ThAsSe (P4/nmm) by DFT (PBEsol) (remark: without LO-TO splitting) → ω_max(Γ) 197 1/cm
TiIrO4 (P21/c), -1.5% uniaxial strain along [001] by DFT (PBEsol) → D(E) averaged from about 0.4 eV below to about 0.4 eV above E_F 0.380 states/eV per atom, total energy per atom referenced to zero strain 1.366 meV atom⁻¹, σ_uniaxial (tensile > 0) -2.598 GPa
Cu2PtNi (Cmmm) by DFT (PBE) → ΔE_f 0.0 eV/atom
AlBSb2 (C2/m) by vdW-DF-C09 → D(E) averaged from about 0.4 eV below to about 0.4 eV above E_F 0.175 states/eV per atom
HfZr2S6 (P-3m1), (0001) plane strained biaxially by -1.5% by rev-vdW-DF2 → volume 19 Å^3/atom
MnCuTe2 (P4/mmm) by r2SCAN meta-GGA → spin polarisation of the electronic states near the Fermi level 16.71 %, largest on-site spin moment 4.209 μ_B
low cristobalite (silica), ε_[110] = +1%, uniaxial by DFT (PBE) → volume 15 Å^3/atom [experiment: unstrained SiO2 (P41212): volume = 14.36 Å³/atom (301 K, diffraction)]
Bi3Sb5 (R3m), +6.75% shear deformation between [0001] and [11-20] by PBE+D3 → calculated E_gap 0.0 eV
FeSn2 (iron distannide) (Fmmm) by DFT (PBEsol) → magnetic moment 0.0 μB per atom
MgZrAs2 (R-3m) by DFT (PBEsol) → ΔE_f -0.8 eV/atom
ScTi6Mo (P-6m2) by PET-OMAD-S (machine-learned potential) → modulus of rigidity (Hill average) 27.39 GPa, VRH-averaged elastic modulus E 76.40 GPa, elastic constant C11 157.9 GPa, elastic constant C12 107.5 GPa, elastic constant C13 93.97 GPa, elastic constant C33 181.1 GPa
MgGeSi2N4 (I-4) by PET-MAD-S 1.6 (machine-learned potential) → min. optical phonon freq. at Γ (imag. as negative) 45.63 1/cm
Si7Ge3Sn4 (R3m) by PET-OMAD-S (machine-learned potential) → elastic constant C44 19.94 GPa, Poisson's ratio from the Hill-averaged bulk and shear moduli 0.322, theoretical Vickers hardness (H_v, empirical model) 3.858 GPa, longitudinal acoustic velocity (polycrystalline average) 4.726 km/s, polycrystalline transverse sound velocity 2.422 km/s, Debye temperature Θ_D from the average sound velocity 279.2 K
GeSi3C3Sn (Pm) by DFT (PBE) → volume 16 Å^3/atom
TiCrSb2 (P-3m1) by PW91 (remark: doubtful) → ΔE_f -0.2 eV/atom
ordered Hf0.5Ti0.5Si (Pmn21), ε_[100] = -1%, uniaxial by DFT (PBEsol) → maximum first-shell bond length around hafnium 2.902 Å, mean transverse strain ε_trans 0.301 %